DFT results

We ran PBEsol on Cs5RbCl6 (P-3m1) and found that its volume is 40.0 Å³ per atom.
When the (10-10) face of CuBa (P6_3/mmc) (7.7 Å thick) is calculated with PBE, the work function is 2.69 eV. When CuBa (P63/mmc) is measured, the work function is 2.5 eV.